Simulation summary

- orthorhombic Sn₃In₃RhNi₅ (Pmm2, No. 25): r²SCAN enthalpy of formation -0.25 eV per atom
- trigonal bismuth tellurobromide (P3m1, No. 156): HSE06+D3 enthalpy of formation -0.50 eV per atom [measured: formation enthalpy = -127.2 kJ/mol (298 K, from decomposition vapour pressure data)]
- ScHfN2 (P63/mmc): r²SCAN enthalpy of formation -2.04 eV per atom
- hexagonal AlNb₃C₂ (P6₃/mmc, No. 194): LDA enthalpy of formation -0.63 eV per atom
- MgZnSnO4 (Imma): r²SCAN enthalpy of formation -2.09 eV per atom
- MgInGaO4 (R3m): HSE06 enthalpy of formation -2.08 eV per atom
- triclinic V₂MgCu₂O₈ (P1̄, No. 2): r2SCAN+U enthalpy of formation -1.96 eV per atom
- tetragonal Rh₃Hf₂Sm (P4/mmm, No. 123): PBEsol enthalpy of formation -0.80 eV per atom
- trigonal TaZrTe₄ (P3̄m1, No. 164): r2SCAN+D4 enthalpy of formation -0.71 eV per atom
- cubic OsTcHf₂ (Fm3̄m, No. 225): r²SCAN enthalpy of formation -0.67 eV per atom
- tetragonal Ni₄Si (I4/m, No. 87): r²SCAN enthalpy of formation -0.29 eV per atom
- NbReSi (P-62m): r²SCAN enthalpy of formation -0.56 eV per atom
- rhombohedral Er₆CsCI₁₂ (R3̄, No. 148): r²SCAN enthalpy of formation -1.48 eV per atom
- grattarolaite (Fe3O3(PO4)) (R3m): r²SCAN enthalpy of formation -1.92 eV per atom
- rock-salt lead selenide: r2SCAN+rVV10 enthalpy of formation -0.67 eV per atom [measured: formation enthalpy = -99.997 kJ/mol]
- tetragonal samarium arsenate (I4₁/amd, No. 141): r²SCAN enthalpy of formation -2.60 eV per atom